hexagonal close-packed Pb: calculated and measured properties

Volume
- calculated, MACE-MPA-0 (machine-learned potential): 31.46 Å³/atom
- calculated, PBEsol+D3: 28.88 Å³/atom
- calculated, GGA-PBE: 31.77 Å³/atom
- calculated, HSE06: 30.64 Å³/atom
- calculated, r²SCAN: 30.94 Å³/atom
- calculated, LDA: 28.86 Å³/atom
- calculated, GGA-PBEsol: 29.86 Å³/atom
- calculated, N12: 30.38 Å³/atom
- calculated, PET-OMat-S (machine-learned potential): 32.44 Å³/atom
- calculated, PET-MAD-S 1.6 (machine-learned potential): 31.31 Å³/atom
- calculated, SevenNet-l3i5 (machine-learned potential): 32.01 Å³/atom
- calculated, PBE+rVV10L: 30.82 Å³/atom
- calculated, EAM (force field): 30.43 Å³/atom
- calculated, PET-OMAD-S (machine-learned potential): 30 Å³/atom
- measured: 29.31 Å³/atom (diffraction)

Bulk modulus
- calculated, r²SCAN: 43.29 GPa
- calculated, PET-OMat-S (machine-learned potential): 39.99 GPa
- calculated, GGA-PBEsol: 46.76 GPa
- calculated, PET-MAD-S 1.6 (machine-learned potential): 41.59 GPa
- measured: 46.63 GPa (hcp, high-pressure phase, extrapolated to zero pressure, diamond anvil XRD)

Lattice constant c
- calculated, GGA-PBEsol: 5.832 Å
- calculated, r²SCAN: 5.802 Å
- calculated, GGA-PBE: 5.849 Å
- measured: 5.59 Å (diffraction)